Computed values

Crystal  Symmetry  Case  measured  Functional  Remark  Result
W4MoGe3  I4/mcm  -  -  r2SCAN meta-GGA  -  density 14.47 g/cm³; mean distance to the nearest neighbour 2.560 Å; lattice constant a 9.848 Å; lattice constant c 4.966 Å; mean distance from the W site to its 15 nearest neighbours 2.939 Å
GaPdV  No. 194  -  -  r2SCAN meta-GGA  not the ground state; doubtful  calculated band gap 0.00 eV
rubidium bromide  No. 160  lattice parameters set to RbCl values  -  HISS  -  mean electron effective mass 0.37 m_e
MoSi4C5  No. 160  (0001) plane strained biaxially by +1%  -  PBEsol+DMFT  -  largest lasting moment of a d shell in the paramagnet 0.159 μB; largest instantaneous moment of a d shell 1.748 μB; mass enhancement of the quasiparticles 1.133
Al4RhLaSi2  No. 123  -  -  r2SCAN meta-GGA  -  density of states within about 0.2 eV of the Fermi level 0.284 states/eV per atom; shear modulus (Hill average) 54.36 GPa; Young's modulus (Hill average) 139.3 GPa; elastic constant C11 173.7 GPa; elastic constant C12 72.94 GPa; elastic constant C13 69.95 GPa
In8As3Sb5  C222  -  -  PET-OMat-S (machine-learned potential)  -  volume 26.5 Å³/atom
ScGaN2  No. 164  -  -  DFT-LDA  -  calculated smallest direct gap 2.001 eV
ZnMg2S2Te  No. 156  -  -  r2SCAN meta-GGA  -  volume 19.8 Å³/atom
TaNbTi4Mo2  P-4m2  -  -  OFR2  -  calculated band gap 0.00 eV
RbMnSb  P4/nmm  -  -  PBEsol+U+SOC  -  calculated smallest direct gap 0.936 eV
PdNiZr4P2  No. 6  -  -  PET-OMat-S (machine-learned potential)  -  shear modulus (Hill average) 67.27 GPa; Young's modulus (Hill average) 174.6 GPa; Poisson's ratio (Hill average) 0.298; longitudinal speed of sound in a polycrystal 5.765 km/s; transverse speed of sound in a polycrystal 3.095 km/s; elastic Debye temperature 396.3 K
DyInCu3Au  R3m  -  -  MACE-MPA-0 (machine-learned potential)  -  volume 17.0 Å³/atom
ST12 germanium  -  -  volume = 20.45 Å³/atom (diffraction)  HSE06 hybrid DFT  -  volume 20.7 Å³/atom
Ni5Fe  No. 123  -  -  GGA-PBEsol  -  density of states within about 0.2 eV of the Fermi level 1.271 states/eV per atom; spin polarisation near the Fermi level -70.72 %; shear modulus (Hill average) 106.0 GPa; Young's modulus (Hill average) 274.4 GPa; elastic constant C11 401.4 GPa; elastic constant C12 83.17 GPa
double perovskite Ba2YSbO6  Fm-3m  +2.25% shear strain between [110] and [001]  -  r2SCAN0  -  calculated band gap 6.97 eV
Al3Te2Se2  C2/m  -  -  GGA-PBEsol  without LO-TO splitting  highest zone-center phonon frequency 331 cm-1
PdTiSi2  No. 123  (001) plane strained biaxially by +2%  -  GGA-PBEsol  doubtful  mean Fermi velocity 4.229 10⁵ m/s
C4H5BrN2O  No. 2  external pressure of 2 GPa  -  rVV10  -  lowest optical phonon at the zone centre (negative if imaginary) 44.30 cm⁻¹
Cu3Au  No. 25  -  -  DFT-LDA  -  density of states within about 0.2 eV of the Fermi level 0.298 states/eV per atom; mean Fermi velocity 9.311 10⁵ m/s
Cr3IrN  Pm-3m  -  -  r2SCAN meta-GGA  doubtful  lowest optical phonon at the zone centre (negative if imaginary) 131.5 cm⁻¹
Cu2SrGeS4  No. 154  +1.5% [11-20] uniaxial strain  unstrained Cu2SrGeS4 (P32): volume = 20.81 Å³/atom (diffraction)  r2SCAN meta-GGA  -  volume 20.8 Å³/atom
MgPbSe2  No. 123  -  -  PET-OMat-S (machine-learned potential)  without LO-TO splitting  highest zone-center phonon frequency 126 cm-1
anti-ThCr2Si2-type BiGd2O2  -  -  a = 3.918 Å (powder)  GGA-PBEsol  -  lattice constant a 3.871 Å; lattice constant c 13.49 Å; density 9.127 g/cm³; mean distance to the nearest neighbour 2.502 Å; shortest distance from Gd to its first shell of neighbours 2.243 Å; longest distance from Gd to its first shell of neighbours 2.243 Å
cobalt monoboride  No. 62  (100) plane strained biaxially by -0.75%  -  PET-MAD-S 1.6 (machine-learned potential)  -  energy relative to the unstrained cell 1.462 meV/atom; mean in-plane stress, positive in tension -3.984 GPa
Mg2Sr2SiGe  No. 26  -  -  WC  -  calculated band gap 0.00 eV
Al3B4N4P3  No. 160  -  -  rev-vdW-DF2  -  formation energy -0.56 eV/atom
Ni5AgCo2  No. 3  +1.5% biaxial strain in (001), no Poisson relaxation  -  r2SCAN meta-GGA  -  net magnetic moment 0.89 μB/atom
MgSr2O2I2  No. 12  (001) plane strained biaxially by -1%  -  GGA-PBEsol  -  calculated band gap 3.39 eV
Ni3Mo  No. 223  -  -  PET-OMat-S (machine-learned potential)  without LO-TO splitting  highest zone-center phonon frequency 391 cm-1
PtTbC2  No. 38  +1% [100] uniaxial strain  -  HSE12s  -  density of states within about 0.2 eV of the Fermi level 0.211 states/eV per atom; spin polarisation near the Fermi level 21.89 %; largest spin moment on one atom 6.051 μB
Ga2V  No. 180  -  -  HSE06 hybrid DFT  -  formation energy -0.02 eV/atom
In5P4Sb  No. 119  +1.5% [001] uniaxial strain  -  r2SCAN meta-GGA  -  volume 27.6 Å³/atom